DFT results

1. tetragonal PbTiO3 (P4mm), +1.5% shear strain between [110] and [001]: HISS (remark: doubtful) average electron effective mass 1.06 m_0
2. PdO2F2 (P-1, No. 2): GW (G0W0 from r2SCAN) computed minimum direct band gap 2.690 eV
3. Sc5AgS8 (F-43m), +1% biaxial strain in the (111) plane: HSE06 computed energy band gap 2.43 eV
4. cubic CaSiO3 perovskite (Pm-3m): AFQMC mean atomic volume 9.1 Å3/atom [expt.: CaSiO3 (P-1): volume = 12.18 Å³/atom (diffraction)]
5. wurtzite InSb: WC mean atomic volume 34.5 Å3/atom [expt.: InSb (F-43m): volume = 34.12 Å³/atom (diffraction)]
6. AlGa3PAs3 (P3m1, No. 156), ε_biax = -1% in the (10-10) plane: GFN1-xTB (tight binding) mean atomic volume 22.7 Å3/atom
7. W2ZrSe8 (P-3m1, No. 164): mTASK directionally averaged hole effective mass (harmonic mean) 0.633 m_0
8. C3F6 (P-1, No. 2): rVV10 (remark: without LO-TO splitting) top zone-centre optical mode 1740 cm⁻¹
9. PdCo2Mn (P3m1, No. 156): PBEsol crystallographic density Dx 9.414 g cm⁻³, mean NN distance 2.484 Å, unit-cell parameter a 2.642 Å, c lattice constant 8.150 Å, ⟨dNN⟩ (Mn site, 12-fold coordination) 2.608 Å
10. GaTlSSe (P6_3mc, No. 186), +3.6% uniaxial deformation along [11-20], cell otherwise fixed: SCAN0 computed minimum direct band gap 1.501 eV
11. CoAgCuCa2O2S2 (I-4m2, No. 119): PET-OMat-S (machine-learned potential) lowest ω_opt(Γ) (< 0 if imaginary) -65.99 cm⁻¹
12. Cs2TeCl2Br4 (I4/mmm, No. 139): HSE06 crystallographic density Dx 3.839 g cm⁻³, mean NN distance 2.918 Å, unit-cell parameter a 7.817 Å, c lattice constant 11.10 Å, ⟨dNN⟩ (Te site, 6-fold coordination) 2.649 Å